Mg4CdSSe4 (space group Imm2) / PET-MAD-S 1.6 (machine-learned potential) / mean atomic volume 26 Å³ per atom
willemite-II Si3N4 (space group I-43d) / r²SCAN / average high-frequency dielectric constant 4.386 / orientationally averaged refractive index in the long-wavelength limit 2.094 / extraordinary minus ordinary refractive index 0.000 [experimental value: Si3N4 (amorphous): refractive index 2.05; Si3N4 (phase not stated): electronic permittivity 4]
Sr3SiSe (space group P3m1), at 4 GPa / r²SCANh / calculated min. direct gap 1.222 eV
MgO (space group Fm-3m) / HSE06 / calculated bandgap 6.4 eV [experimental value: band gap 7.8 eV (magnesia)]
NiMo (space group P4/mmm), +1.6% (001) biaxial strain / PBEsol / mean atomic volume 13 Å³ per atom
C5Si (space group P3m1), +0.75% (0001) biaxial strain / non-SCC DFTB+LJ (tight binding) / mean atomic volume 8 Å³ per atom
Li2ClI (space group R-3m), -2.4% biaxial strain in the (10-10) plane / LDA / strain energy per atom 4.995 meV per atom / average in-plane stress (tensile positive) -1.630 GPa
Al3GaIn2P6 (space group P3m1), in the In2GaAl3As6 lattice / PBEsol0 / calculated min. direct gap 2.007 eV
tetragonal TiPbO3 / PBEsol / mean atomic volume 13 Å³ per atom [experimental value: volume 12.62 Å³/atom (298 K, diffraction)]
TaCu (space group Pm-3m) / PBE / total energy with respect to the P63/mmc structure -404.3 meV per atom
GeSi6C7 (space group R3m), +1% uniaxial strain along [11-20] / PET-OMAD-S (machine-learned potential) / strain energy per atom 1.337 meV per atom / σ (uniaxial, tension positive) 4.094 GPa
Ti3CN2 (space group Immm), +1.2% (010) biaxial strain / MACE-MPA-0 (machine-learned potential) / mean atomic volume 10 Å³ per atom
AlGaPSb (space group R3m) / GW (G0W0@PBE) / calculated bandgap 1.0 eV
AuNa3I4 (space group R-3m) / PBE / mean atomic volume 33 Å³ per atom
PtSe (space group Fm-3m) / PET-OMAD-S (machine-learned potential) / mean atomic volume 18 Å³ per atom
hcp Co (space group P63/mmc) / PBEsol / a-axis lattice constant 2.457 Å / unit cell dimension c 3.965 Å / mass density 9.440 g/cm³ / mean nearest-neighbour (NN) spacing 2.438 Å / d_min(Co–first shell) 2.438 Å / d_max from Co to its first coordination shell 2.457 Å [experimental value: a = 2.51, c = 4.1 Å (α, hcp), density 8.9 g/cm³ (α, hexagonal)]
alpha-Sn (space group Fd-3m) / LDA / G_VRH 27.72 GPa / VRH-averaged elastic modulus E 69.15 GPa / second-order elastic constant C11 72.23 GPa / second-order elastic constant C12 32.38 GPa / second-order elastic constant C44 34.57 GPa / Voigt-Reuss-Hill Poisson ratio ν_VRH 0.248 [experimental value: C11 69 GPa (semiconducting form), C12 29 GPa (diamond), C44 36 GPa (gray tin (α), single crystal); Sn (I41/amd): Young's modulus 55 GPa (298 K); Sn (body-centred tetragonal, I41/amd): shear modulus 19 GPa; Sn (tetragonal, I41/amd): Poisson's ratio 0.33 (298 K)]
Ni3Co3FePd (space group P4mm) / LDA / electronic density of states near the Fermi level (within about 0.2 eV) 1.216 states/eV per atom / DOS spin polarization near EF -68.69 % / largest on-site spin moment 2.628 μB
MoPN3 (space group Amm2) / PBEsol / a-axis lattice constant 2.746 Å / b-axis length 5.319 Å / unit cell dimension c 9.049 Å / mass density 4.245 g/cm³ / mean nearest-neighbour (NN) spacing 1.707 Å
ordered Mg0.75Zn0.25S (space group Pm-3m), -0.75% (001) biaxial strain / RPBE (remark: doubtful) / lowest zone-centre optic mode frequency (negative when imaginary) -36.51 1/cm
InGa5N6 (space group R3) / PBE / hole conductivity effective mass (directional harmonic mean) 0.387 m0
AgSbF2Br2 (space group P4mm), -0.5% (001) biaxial strain / PBE+D3(BJ) / a-axis lattice constant 3.858 Å / unit cell dimension c 8.552 Å / mass density 5.577 g/cm³ / mean nearest-neighbour (NN) spacing 2.481 Å / d_min(Sb–first shell) 2.172 Å / d_max from Sb to its first coordination shell 2.172 Å
beta-Zn2V2O7 (space group C2/m), +3% biaxial strain in the (010) plane, other dimensions held / AM05+U / hole conductivity effective mass (directional harmonic mean) 1.636 m0
In4AsP3 (space group Pm) / PBE0 / calculated bandgap 1.7 eV
W2Ta5C7 (space group R-3m), at 5 GPa / PET-OMAD-S (machine-learned potential) / mean atomic volume 11 Å³ per atom
Zr4S3Se4Te (space group Cm), in the Mo4S3Se4Te lattice / PBE+D3(BJ) / electronic density of states near the Fermi level (within about 0.4 eV) 0.633 states/eV per atom
Zr5HfN6 (space group P-6m2) / PBE / ΔEf -1.7 eV per atom
ScB4Al3N8 (space group Pm) / LDA / calculated min. direct gap 2.308 eV
PdPt4 (space group C2/m), -1% (001) biaxial strain / MACE-MPA-0 (machine-learned potential) / strain energy per atom 2.264 meV per atom / average in-plane stress (tensile positive) -2.339 GPa
MnZrBa2O6 (space group P4/mmm) / HSE06 (remark: not the ground state) / magnetization M 0.3 μ_B/atom
WNbO4 (space group Cmmm) / PBEsol / a-axis lattice constant 6.988 Å / b-axis length 7.040 Å / unit cell dimension c 2.764 Å / mass density 8.321 g/cm³ / mean nearest-neighbour (NN) spacing 1.992 Å / d_min(W–first shell) 1.955 Å
ScN (space group P63/mmc), started as P63/mmc / PBE / ΔEf -1.7 eV per atom [experimental value: ScN (Fm-3m): formation enthalpy -284.5 kJ/mol (single crystal, 298 K)]